Simulation summary

formula & space group & system & functional & remark & result & measured \\
\hline
GeSiO$_4$ & #20 & - & DFT-PBE & - & volume 15.2 Å³ per atom & - \\
Ti$_2$SrBaO$_6$ & #99 & neutral point defect Li$_{\mathrm{i}}$, 30-atom host supercell & DFT-PBE & - & calculated widest gap near the Fermi level 2.140 eV; calculated gap between filled and empty levels 0.000 eV & Ba0.5Sr0.5TiO3 (alloy, Pm-3m): optical gap = 3.2 eV (film, spin-coated at 8000 rpm on Si(100), annealed 850 C, reflectance Tauc plot) \\
InGa4AlN6 & P3m1 & neutral Al-on-Ga antisite (site 1 of 4), 36-atom cell & DFT-PBE & - & calculated widest gap near the Fermi level 1.125 eV; calculated gap between filled and empty levels 1.125 eV & - \\
Rb3Cr2Cl9 & P63/mmc & neutral Rb vacancy (12-fold site), 28-atom cell, from the pure elements & PET-OMat-S (machine-learned potential) & - & formation energy 4.18 eV & - \\
beta-TaNO & - & - & DFT-PBEsol & - & volume 10.6 Å³ per atom & volume = 10.66 Å³/atom (diffraction) \\
MoW$_3$S$_7$Te & #8 & - & PBE0@PBE & - & calculated band gap 2.05 eV & - \\
scheelite-type HfGeO$_4$ & - & point defect Cl$_{\mathrm{O}}$, sublattice concentration 1/16 & DFT-PBEsol & - & lattice constant a 4.965 Å; lattice constant c 10.61 Å; mean distance from the doped site to its nearest neighbour 2.344 Å; change in volume per atom 5.835 % & - \\
3R-MoS2 & R3m & - & PBE+D3(BJ) & - & volume 17.2 Å³ per atom & volume = 17.61 Å³/atom (diffraction) \\
Ga$_2$InP$_3$(100) & #119 & thickness t = 3.9 Å & DFT (LDA) & - & ionization energy 5.49 eV & - \\
CSi$_3$ & #6 & - & RPBE & - & density of states within about 0.4 eV of the Fermi level 0.181 states/eV per atom & - \\
SnMg$_{14}$Li & #38 & - & DFT-PBE & - & density of states within about 0.4 eV of the Fermi level 0.396 states/eV per atom & - \\
Sb$_2$Ga$_2$Se$_4$TeS & #6 & - & r2SCAN+rVV10 & doubtful: it includes the strain energy of another functional's geometry & energy of mixing from SbGaSe2Te and SbGaSe2S in the Pm structure 17.42 meV/atom & - \\
HfTiZrNbO8 & P2 & - & WC & - & density of states within about 0.4 eV of the Fermi level 0.328 states/eV per atom; spin polarisation near the Fermi level 54.80 %; largest spin moment on one atom 0.390 μB & - \\
SiO$_2$ & #155 & point defect Bi$_{\mathrm{Si}}$, sublattice concentration 1/9 & LAK & - & net spin moment of the cell 1 μB; largest spin moment on one atom 0.201 μB & - \\
TaSeTe & #160 & freestanding sheet, 2-layer-thick film & DFT-PBEsol & - & density of states within about 0.2 eV of the Fermi level 0.883 states/eV per atom & - \\
Cu2CdTiS4 & I-42m & neutral interstitial titanium, 32-atom simulation cell & DFT-PBE & doubtful: the moment doesn't fit the electron count, so bands are partly filled on this k-mesh & net spin moment of the cell 1.706 μB; largest spin moment on one atom 0.569 μB & - \\
zincblende CdS(110) & #216 & thickness t = 6.2 Å & PBE+D3 & - & surface energy 0.65 J/m² & - \\
rutile GeO$_2$(100) & - & thickness t = 11.2 Å & HSE06@PBE & - & electron affinity 6.21 eV & - \\
IrAsI & #156 & freestanding sheet, 3-layer-thick film & PBE+D3(BJ) & doubtful & work function 4.35 eV & - \\
Sn$_8$CuAu(100) & #21 & thickness t = 6.7 Å & DFT-PBE & - & density of states within about 0.2 eV of the Fermi level 0.395 states/eV per atom & - \\
orthorhombic SnAg$_3$(100) & - & thickness t = 4.8 Å & DFT-r2SCAN & - & mean distance to the nearest neighbour 2.943 Å; distance between the film's outermost nuclei 2.601 Å; shortest distance between two atoms 2.936 Å & - \\
Ni & Im-3m & - & DFT-r2SCAN & - & volume 10.6 Å³ per atom & Ni (Fm-3m): volume = 10.94 Å³/atom (293 K, diffraction) \\
beta-tin Si(110) & - & thickness t = 21.9 Å & rSCAN & doubtful: it includes the strain energy of another functional's geometry & surface energy 1.18 J/m² & Si (Fd-3m): surface energy = 1.81 J/m² (single crystal, (110) face, double cantilever beam) \\
NiCoFe$_2$(110) & #123 & thickness t = 4.1 Å & DFT-PBE & - & surface energy 1.89 J/m² & - \\